{"formula": "hexagonal SrCu", "sg": "#194", "xc": "DFT-PBE", "density [g/cc]": 3.97, "energy relative to the most stable decomposition products [meV/atom]": -39, "E_coh [eV/atom]": 2.68, "total density of states (TDOS) at E_F [per eV per atom]": 0.54}
{"formula": "LiNbO3-type magnesium metastannate", "xc": "r2SCAN+rVV10, averaged at 300 K", "direction-averaged hole mass [m0]": 2.96}
{"formula": "tetragonal LiBiO2(001) surface", "sg": "#129", "xc": "r2SCAN+rVV10", "semi-local DFT electron affinity (EA) [eV]": 3.06, "ionization potential (semilocal DFT) [eV]": 4.31}
{"formula": "trigonal KB4O6Br", "sg": "#143", "xc": "DFT-r2SCAN", "density [g/cc]": 1.75, "E_coh [eV/atom]": 6.04}
{"formula": "tetragonal Ba3In2O5Se", "sg": "#123", "xc": "DFT-r2SCAN", "magnetic moment per atom [μ_B/atom]": 0.0}
{"formula": "cubic LaPt3S4", "sg": "#223", "xc": "r2SCAN+rVV10", "formation energy from the elements [eV/atom]": -1.1}
{"formula": "Pb2OS", "sg": "P4/nmm", "xc": "HSE06+D3", "calculated band gap [eV]": 2.0}
{"formula": "Ti3P-type Ta3Si(110) surface", "xc": "DFT-r2SCAN", "remark": "on (110), nearest to Ta", "activation barrier E_a for H2(ads) dissociation calculated with the r2SCAN functional [eV]": 0.00, "E_ads(dissociated H2, adjacent fragments, r2SCAN) [eV]": -1.57, "E_TS for H2 dissociation in r2SCAN [eV]": -0.58}
{"formula": "rhombohedral Sr3Sc2O6", "sg": "#167", "xc": "DFT-r2SCAN", "formation energy from the elements [eV/atom]": -3.4}
{"formula": "tetragonal Rb7Al3O8", "sg": "#119", "xc": "DFT-r2SCAN", "magnetic moment per atom [μ_B/atom]": 0.0}
{"formula": "orthorhombic CuPtSbS2", "sg": "#36", "xc": "DFT-r2SCAN", "cell volume per atom [Å3/atom]": 19}
{"formula": "rhombohedral RbLaPt4", "sg": "#166", "xc": "DFT-r2SCAN", "calculated band gap [eV]": 0.0}
{"formula": "tetragonal PuPd2Si2", "sg": "#139", "xc": "DFT-r2SCAN", "largest site-resolved magnetic moment [μ_B]": 4.90, "saturation magnetization [T]": 0.00, "abs((N_↑ − N_↓)/(N_↑ + N_↓)) at E_F [%]": 0.0, "energy advantage of parallel spin alignment over the best alternative arrangement [meV per magnetic atom]": -30}
{"formula": "tetragonal zirconium germanate (ZrGeO4)", "sg": "#141", "xc": "DFT-r2SCAN", "cell volume per atom [Å3/atom]": 12, "measured": "ZrGeO4 (I41/a): volume 10.41 Å³/atom (diffraction)"}
{"formula": "annealed Ga-doped Ge (Ga content 10^19.91 cm⁻³, growth temperature 760 °C, hydrogen pressure during growth 10^−1 bar, annealing temperature 300 °C)", "xc": "VASP (PBEsol with hybrid band edges)", "remark": "in holes, at the solubility limit", "log10 of the doping limit in cm⁻³": 20.55}
{"formula": "tetragonal LaCe(110) surface", "sg": "#129", "xc": "DFT-PBE", "electron work function [eV]": 3.0}
{"formula": "rhombohedral CoAl3O6", "sg": "#148", "xc": "DFT-r2SCAN", "density [g/cc]": 4.60, "energy relative to the most stable decomposition products [meV/atom]": 25, "E_coh [eV/atom]": 6.04}
{"formula": "trigonal BaTlGeH", "sg": "#156", "xc": "DFT-HSE06", "calculated smallest direct band-gap energy E_g,dir [eV]": 0.23}
{"formula": "SiO2: α-quartz with 1 B and 2 N added, and 1 O and 1 Si removed, structure d4c5d1", "xc": "Our DFT code (PBEsol)", "total energy change from the initial state [eV]": -1.65}
{"formula": "CsPd3Pb5", "sg": "P6/mmm", "xc": "DFT-r2SCAN", "density [g/cc]": 9.07, "energy relative to the most stable decomposition products [meV/atom]": 48, "E_coh [eV/atom]": 3.27, "total density of states (TDOS) at E_F [per eV per atom]": 0.85}
{"formula": "monoclinic bismuth phosphate (BiPO4)", "sg": "#11", "xc": "G0W0 with spin-orbit coupling", "calculated band gap [eV]": 5.6, "measured": "band gap 4.54 eV (powder, diffuse reflectance)"}
{"formula": "orthorhombic BaCu3Se3", "sg": "#63", "xc": "DFT-r2SCAN", "density [g/cc]": 6.08, "energy relative to the most stable decomposition products [meV/atom]": 39, "E_coh [eV/atom]": 3.83, "total density of states (TDOS) at E_F [per eV per atom]": 0.47}
{"formula": "alpha-silver gallium oxide", "xc": "DFT-HSE06", "calculated band gap [eV]": 2.0, "measured": "band gap 2.38 eV (α, delafossite)"}
{"formula": "monoclinic HfSiS4", "sg": "#12", "xc": "r2SCAN+rVV10", "formation energy from the elements [eV/atom]": -1.2}